Calculated properties

* trigonal tin dioxide (space group P3₁21, no. 152): SevenNet-l3i5+D3(BJ) (machine-learned potential) average volume per atom 16 Å³ per atom [lab value: SnO2 (P42/mnm): volume 11.92 Å³/atom (diffraction)]